Computed values

Within PBEsol, Cu$_2$CaGeTe$_4$ [I$\bar{4}$2m, No. 121] (-0.8% isotropic strain within the (100) plane) is found to have a volume of 29.4 Å³/atom.
Within Tersoff (force field), silicon carbide (SiC) [Imm2, No. 44] (+0.8% isotropic strain within the (100) plane) is found to have a volume of 10.6 Å³/atom. Experiment gives unstrained SiC (R3m) a volume of 10.33 Å³/atom (diffraction).
Within rMS-RPBEl, LaAl2Si2 [P-3m1] is found to have a volume of 21.9 Å³/atom.
Within SCAN, CrAl$_2$Ga$_2$ [Fmmm, No. 69] is found to have a volume of 17.6 Å³/atom.
Na$_5$CuSb$_2$ [R$\bar{3}$m, No. 166] was studied in r2SCAN+D3(BJ), where its volume equals 25.6 Å³/atom.
CsLiSnBr$_4$Cl$_2$ [C2, No. 5] (-1% isotropic strain within the (001) plane) was studied in PET-MAD-S 1.6 (machine-learned potential), where its volume equals 35.1 Å³/atom.
Within BEEF-vdW, gallium antimonide (GaSb) [R$\bar{3}$m, No. 166] (-1% [0001] uniaxial strain) is found to have a volume of 30.8 Å³/atom.
YSeO$_3$F [P2$_1$/m, No. 11] was studied in r2SCAN, where its volume equals 16.7 Å³/atom.
Within HSE06, silver thiophosphate (Ag$_3$PS$_4$) [P$\bar{4}$3m, No. 215] is found to have a volume of 22.2 Å³/atom. Experiment gives Ag3PS4 (Pmn21) a volume of 21.32 Å³/atom (diffraction).
Within rVV10, Mo$_2$S$_2$SeTe [Cm, No. 8] (+1% isotropic strain within the (100) plane) is found to have a volume of 21.3 Å³/atom.
Within r2SCAN, Fe$_2$Pd$_3$Ni [C2/m, No. 12] is found to have a volume of 13.5 Å³/atom.
Within r2SCAN, Pb$_2$CdS$_2$Se [I4/mmm, No. 139] is found to have a volume of 25.6 Å³/atom.
Within AM05, Ru2PtNi [Cmmm] (+0.8% biaxial strain in the (100) plane) is found to have a volume of 13.1 Å³/atom.
Within r2SCAN, Ba$_2$ZnCdSn$_2$ [C2/m, No. 12] is found to have a volume of 33.1 Å³/atom.
Mg$_3$TaPd$_4$ [P4/mmm, No. 123] was studied in r2SCAN, where its volume equals 15.7 Å³/atom.
Within r2SCAN, Sn$_2$PbSiO$_8$ [Cmmm, No. 65] is found to have a volume of 11.4 Å³/atom.